Computed values

According to BEEF-vdW against the same structure, chernovite-(Y) (YAsO4) (compare: structure) has a BEEF-vdW energy relative to the lower-energy structure reported in its trial of -28 meV atom⁻¹.

At the HSE06, on r2SCAN's cells level, AgHgF3 in R3c shows a dE_g/dP (HSE06) of -21 meV per GPa and a HSE06 band gap volume deformation potential of 1.19 eV.

At the r2SCAN+rVV10 level, rhombohedral LaBiFe2O6 in R3 shows a theoretical energy band gap of 1.7 eV. Experiment gives LaBiFe2O6 (orthorhombic perovskite, Pnma) a band gap of 2.17 eV (ceramic, UV-Vis-NIR diffuse reflectance).

At the r2SCAN+rVV10 level, RbNa5As2 in P-3m1 shows an enthalpy of formation of -0.5 eV per atom.

According to r2SCAN, tetragonal Ni2RhPtZn4 in I4/mmm has an enthalpy of formation of -0.4 eV per atom.

At the PBEsol+DMFT at 600 K, paramagnetic level, CuNi2O3 in C2/m (double counting: following, kelvin: 600) shows a DMFT spectral gap in the paramagnetic state of 3.2 eV, a maximum persistent local magnetic moment along one axis in the paramagnetic state (DMFT) of 1.9 μB and a largest unscreened (instantaneous) local moment along one axis within DMFT of 1.91 μB.

At the r2SCAN level, orthorhombic LaGd3Mg2Ni3 in Amm2 shows a magnetic moment of 0.8 μB per atom.

At the r2SCAN level, tetragonal Hf5Ru11B4 in P4/m shows a max. atomic moment of 1.20 μB, a magnetic polarization J of 0.00 T, an absolute DOS spin polarization at E_F of 0.0 % and an energy by which FM order is favored over the best competing order of -38 meV per magnetic atom.

According to PBE, rhombohedral AgAsS2 in R-3m has a mass density of 5.32 g/cm³, a signed distance to the hull of all other phases (positive above) of 91 meV atom⁻¹ and a cohesive energy of 2.94 eV per atom. In experiments on AgAsS2 (smithite, C2/c), the density is 4.88 g/cm³ (directly measured on mineral).

According to PBE, MgAlB4 in P6/mmm has a magnetic moment of 0.0 μB per atom.

According to PBE, tetragonal Ba2Cr2V3O9 in P4/mmm has a bulk modulus B_0 of 158 GPa.

At the r2SCAN+U level, orthorhombic KNiO2 in Pna21 shows an average volume per atom of 15 Å³/atom.

According to r2SCAN, monoclinic KTlF4 in P21/m has an average volume per atom of 14 Å³/atom.

At the r2SCAN+U level, orthorhombic Ba2CoPtO6 in Amm2 (remark: the magnetic order is undecided) shows a max. atomic moment of 2.91 μB, a magnetic polarization J of 0.42 T, an absolute DOS spin polarization at E_F of 86 % and an energy by which FM order is favored over the best competing order of 1 meV per magnetic atom.

At the r2SCAN+U level, double perovskite Pr2NiMnO6 (remark: 4f moments left out) shows a max. atomic moment of 2.74 μB, a magnetic polarization J of 0.50 T and an energy by which FM order is favored over the best competing order of 29.1 meV per magnetic atom. As measured, it has a saturation moment per atom of 0.495 μB (monoclinic double perovskite, ceramic, 10 K, SQUID magnetometry).

At the PBEsol against the same mixture level, cubic Sm3Pd3Bi4 in I-43d (compare: mixture) shows a PBEsol energy relative to the mixture of competing phases of 59 meV atom⁻¹.

At the r2SCAN level, rhombohedral LiRuMoO6 in R3 shows an average volume per atom of 11 Å³/atom.

According to r2SCAN, cubic Mg7Mn in Im-3m has a magnetic moment of 0.5 μB per atom.

According to HSE06, LiMgPS4 in I-4 has a theoretical energy band gap of 3.8 eV.

According to r2SCAN, tetragonal BeSiN2 in P-4m2 has a magnetic moment of 0.0 μB per atom.

At the r2SCAN level, hexagonal Sc5Pt3 in P63/mcm shows a mass density of 8.66 g/cm³, a signed distance to the hull of all other phases (positive above) of 29 meV atom⁻¹, a cohesive energy of 5.73 eV per atom and a DOS(E_F) of 0.91 per eV per atom.

At the PBE level, B2 PtAl in Pm-3m (no spin) shows an enthalpy of formation of -0.9 eV per atom. Measurements on PtAl (P213) find a formation enthalpy of -47.95 kcal/mol, or -1.04 eV/atom (298 K).

According to PBE, hexagonal Rb2AuI in P-6m2 has an enthalpy of formation of -0.8 eV per atom.

According to r2SCAN+rVV10, tetragonal CaCrSb in P4/nmm has an average volume per atom of 24 Å³/atom.